Calculations on Pb₂CuWO₆ (C2/m) with r2SCAN yield an atomic volume of 12.8 Å3/atom.
With PBEsol, we obtain for Nb₂IrAl₃ (P6₃/mmc) an atomic volume of 15.3 Å3/atom.
Calculations on KVN₂ (Fd3̄m) with PET-MAD-S 1.6+D3(BJ) (machine-learned potential) yield an atomic volume of 17.1 Å3/atom.
With rev-vdW-DF2, we obtain for Li₂HfBr₆ (P3̄1m) an atomic volume of 26.5 Å3/atom.
Calculations on V₂IrNi₂Si₄ (P3m1) with LDA yield an atomic volume of 13.8 Å3/atom.
With r2SCAN, we obtain for B8P6SbAs (Amm2) (-3.6% uniaxial strain along [001]) an atomic volume of 12.3 Å3/atom.
Calculations on Ga2TeSe (P-3m1) (at 8 GPa) with PET-OMAD-S+D3(BJ) (machine-learned potential) yield an atomic volume of 22.0 Å3/atom.
Calculations on RbBeP (P63/mmc) with revTPSS yield an atomic volume of 22.4 Å3/atom.
With HSE06, we obtain for InGa₄Sb₅ (Cm) an atomic volume of 30.1 Å3/atom.
With SevenNet-l3i5 (machine-learned potential), we obtain for BaCu₂O₂ (I4₁/amd) (+1% uniaxial strain parallel to [001]) an atomic volume of 17.0 Å3/atom. In experiments on unstrained BaCu2O2 (I41/amd), the volume is 16.48 Å³/atom (diffraction).
Calculations on Co₂Ru₂GeSi (P4mm) with HISS (remark: doubtful: the cell isn't fully relaxed) yield an atomic volume of 15.5 Å3/atom.
With r2SCAN, we obtain for MgMn2B2 (I4/mmm) (remark: doubtful: it relaxed to a cell whose proportions differ from the given one's by over 8%) an atomic volume of 10.7 Å3/atom.
With HSE06, we obtain for Ti₂Rh (I4/mmm) (+1.5% uniaxial strain parallel to [001]) an atomic volume of 15.2 Å3/atom.
Calculations on HfTa₃Zr₄ (Cmmm) with PBEsol yield an atomic volume of 20.2 Å3/atom.
With PBEsol, we obtain for Cu₂HgSnSSe₃ (Cm) (-1% uniaxial strain parallel to [001]) an atomic volume of 23.3 Å3/atom.
Calculations on Ta3Hf2W3 (Immm) with r2SCAN yield an atomic volume of 17.9 Å3/atom.
With r²SCAN+D4, we obtain for Fr₂AsOF₅ (I4mm) (-2.4% uniaxial strain parallel to [110]) an atomic volume of 21.3 Å3/atom.
With r2SCAN, we obtain for BaPd₂Si (Pmmn) an atomic volume of 22.9 Å3/atom.
Calculations on BaPbRuGe₂ (I4mm) with LDA yield an atomic volume of 22.7 Å3/atom.
With r2SCAN, we obtain for Sb₃S₄ (P6₃/m) an atomic volume of 25.2 Å3/atom.
With MACE-MPA-0 (machine-learned potential), we obtain for Sc₄InB₂N₇ (R3̄m) (pressure: 4.5 GPa) an atomic volume of 10.1 Å3/atom.
Calculations on MgSc₃Cu₂ (P4/mmm) with PET-OMat-S (machine-learned potential) yield an atomic volume of 19.4 Å3/atom.
Calculations on Sr₂CaRuO₆ (I4/m) (biaxial ε∥ = -2.4%, (001) plane) with PBEsol yield an atomic volume of 13.0 Å3/atom.
Calculations on L12 CrPd3 (Pm-3m) with MACE-MPA-0 (machine-learned potential) yield an atomic volume of 15.1 Å3/atom.
Calculations on Sn2Te2Se (Cmc21) (-0.75% uniaxial strain along [100]) with PBEsol yield an atomic volume of 29.0 Å3/atom.
With r2SCAN, we obtain for MgGa₂SnN₄ (Pmm2) an atomic volume of 12.1 Å3/atom.
Calculations on BaZrPd2Sb2 (P-3m1) with PBEsol yield an atomic volume of 24.0 Å3/atom.
Calculations on Pb₂SeTe (P3m1) with HSE06 yield an atomic volume of 40.2 Å3/atom.
Calculations on ZrS3 (P21/m) (-1.5% uniaxial strain along [001]) with rev-vdW-DF2 yield an atomic volume of 20.5 Å3/atom.
With WC, we obtain for Ag₅FBr₄ (I4/mmm) an atomic volume of 22.3 Å3/atom.
With HSE06, we obtain for UCu₂P₂O₁₀ (C2/m) an atomic volume of 13.3 Å3/atom.
With PBEsol, we obtain for Cd₃HgSTe₃ (R3m) an atomic volume of 25.1 Å3/atom.